Simulation summary

1. Co2Sb in No. 129: PET-OMat-S (machine-learned potential) ΔHf 0.07 eV/atom
2. CdZnGe2O6 in No. 146: MACE-MPA-0 (machine-learned potential) Voigt–Reuss–Hill shear modulus 43.08 GPa, VRH-averaged elastic modulus E 108.5 GPa, elastic stiffness coefficient c11 276.8 GPa, elastic stiffness coefficient c12 120.2 GPa, elastic stiffness coefficient c13 25.76 GPa, elastic stiffness coefficient c33 47.52 GPa
3. HfTiSi4 in No. 38, gallium replacing silicon (Ga_{Si}) (site 3 of 4), dopant: Ga, 12.5%: DFT-PBEsol cell parameter a 3.606 Å, unit-cell parameter b 3.612 Å, unit-cell parameter c 13.88 Å, mean distance between the dopant and its 8 nearest neighbours 2.658 Å, lattice volume change on a per-atom basis 0.999 %
4. CoPdGeSi (001) surface in No. 4, film 9.4 angstroms in thickness: DFT-PBEsol surface energy per unit area 1.11 J/m2
5. CaTaFe4 in No. 216, titanium replacing tantalum (Ti_{Ta}), 1 of 4 replaced: DFT-PBEsol (remark: doubtful) substitution energy -0.45 eV
6. zinc-blende AlSb (110) surface, film 8.8 angstroms in thickness: DFT-HSE06 valence band maximum below the vacuum level 5.31 eV; vs experimental value: ionisation energy = 5.22 eV (single crystal, (110) face, 2e+17 carriers per cm³, 300 K, p-type, photoemission threshold)
7. CV2 in No. 164, with +2.25% equibiaxial strain applied parallel to (0001): DFT-PBE D(E) averaged from about 0.4 eV below to about 0.4 eV above EF 0.681 states/eV per atom
8. ilmenite ZnSnO3: DFT-PBEsol cell parameter a 5.311 Å, unit-cell parameter c 14.03 Å, ρ 6.745 g cm⁻³, nearest-neighbor distance averaged over all atoms 2.030 Å, minimum interatomic distance 2.026 Å; vs experimental value: a = 5.284, c = 14.091 Å (powder, X-ray diffraction)
9. PbSnTe2 (110) surface in No. 123, film 12.7 angstroms in thickness: DFT (LDA) valence band maximum below the vacuum level 4.59 eV
10. Co6Pd in No. 12: MACE-MPA-0 (machine-learned potential) minimum optical phonon frequency ω_min at the Γ point (imaginary modes negative) 129.6 cm-1
11. Nb2CAs MAX phase, neutral arsenic-on-carbon antisite (As_{C}), simulation box of 32 atoms: DFT-r2SCAN D(E) averaged from about 0.4 eV below to about 0.4 eV above EF 0.346 states/eV per atom
12. BaMnAu2 (110) surface in No. 123, film 9.7 angstroms in thickness: rVV10 vacuum work function 2.89 eV
13. Mg3ZnS2Se2 in No. 42: DFT-PBEsol ΔHf -1.16 eV/atom
14. rutile RhO2, neutral oxygen-site vacancy (V_{O}), simulation box of 24 atoms: DFT-r2SCAN D(E) averaged from about 0.4 eV below to about 0.4 eV above EF 0.597 states/eV per atom
15. YNbO4 in No. 13: DFT-PBEsol mean separation ⟨d⟩ between niobium and its 6 closest neighbors 2.023 Å
16. InSc2BN4 in No. 8: HSEsol calculated band gap 1.87 eV